crystal; symmetry; case; functional; result; measured
Si2CGe; Pm, #6; -; PBEsol; "lattice parameter along the a axis 6.213 Å; length of lattice vector b 3.404 Å; unit-cell edge length c 8.438 Å"; -
B2NAs; C2/m, #12; C substitutional on N (CN), x_C = 12.5%; PBE; "lattice parameter along the a axis 12.46 Å; length of lattice vector b 2.713 Å; unit-cell edge length c 5.405 Å; mean dopant–neighbour distance over the 3 closest atoms 1.556 Å; change in cell volume per atom -1.162 %"; -
Mg2CdZn2S5; R3m, #160; -; PBEsol; "lattice parameter along the a axis 3.928 Å; unit-cell edge length c 48.45 Å; D_calc 3.478 g cm⁻³; average distance from each atom to its closest neighbor 2.377 Å; minimum distance between any two atoms 2.315 Å"; -
TaSn2S3Se3; -; 2D slab; PBE; "lattice parameter along the a axis 3.649 Å; length of lattice vector b 20.09 Å; thickness d from the bottommost to the topmost atom 3.349 Å"; -
InAlO3; R32; Zn substituting for In, 1 in 8; PBE; "lattice parameter along the a axis 5.221 Å; unit-cell edge length c 13.72 Å; mean dopant–neighbour distance over the 6 closest atoms 2.209 Å; change in cell volume per atom -1.053 %"; -
Ga2BP3; Pm; -; PBE; "lattice parameter along the a axis 6.409 Å; length of lattice vector b 3.642 Å; unit-cell edge length c 8.990 Å"; -
CdZnO2; P3m1; Al substituting for Cd (site 2 of 3), 1 in 12; PBE; "lattice parameter along the a axis 3.428 Å; unit-cell edge length c 16.82 Å; mean dopant–neighbour distance over the 4 closest atoms 1.810 Å; change in cell volume per atom -1.621 %"; -
HfTi4N5; R-3m; -; r2SCAN; "lattice parameter along the a axis 3.043 Å; unit-cell edge length c 37.13 Å"; -
Cd2HgZn2S5; Cm, #8; Se substitutional on S (SeS) (site 2 of 5), 1 in every 15 substituted; PBE; "lattice parameter along the a axis 7.046 Å; length of lattice vector b 4.069 Å; unit-cell edge length c 16.95 Å; mean dopant–neighbour distance over the 4 closest atoms 2.570 Å; change in cell volume per atom 0.939 %"; -
alpha-TiPt; -; -; PBE; "lattice parameter along the a axis 4.632 Å; length of lattice vector b 2.774 Å; unit-cell edge length c 4.884 Å; D_calc 12.86 g cm⁻³; average distance from each atom to its closest neighbor 2.757 Å; minimum distance between any two atoms 2.757 Å"; a = 4.55 Å (powder, X-ray diffraction, on the paper's own axes)
diiron silicide; P-3m1, #164; -; PBEsol; "lattice parameter along the a axis 3.902 Å; unit-cell edge length c 4.799 Å; D_calc 7.337 g cm⁻³; average distance from each atom to its closest neighbor 2.369 Å; minimum distance between any two atoms 2.354 Å"; "a = 3.978, c = 5.069 Å (single crystal, single-crystal X-ray diffraction); Fe2Si (phase not stated): density = 7 g/cm³"
gold dioxide; I41/amd, #141; -; PBEsol; "lattice parameter along the a axis 4.157 Å; unit-cell edge length c 9.479 Å; D_calc 9.285 g cm⁻³; average distance from each atom to its closest neighbor 2.006 Å; minimum distance between any two atoms 2.006 Å"; -
Sn3Si5; P3m1; -; PBEsol; "lattice parameter along the a axis 4.074 Å; unit-cell edge length c 13.78 Å"; -
ordered Hg0.5Zn0.5S; P3m1, #156; -; PBE; "lattice parameter along the a axis 4.024 Å; unit-cell edge length c 20.08 Å"; -
LiCaSn; P-6m2, #187; Ni substitutional on Li (NiLi) (3-fold site), 1 in every 12 substituted; r2SCAN; "lattice parameter along the a axis 4.848 Å; unit-cell edge length c 10.95 Å; mean dopant–neighbour distance over the 3 closest atoms 2.676 Å; change in cell volume per atom -1.112 %"; -
monoclinic hafnium oxide; P21/c, #14; N substitutional on O (NO) (4-fold site), x_N = 12.5%; r2SCAN; "lattice parameter along the a axis 5.100 Å; length of lattice vector b 5.184 Å; unit-cell edge length c 5.340 Å; mean dopant–neighbour distance over the 4 closest atoms 2.253 Å; change in cell volume per atom 2.132 %"; -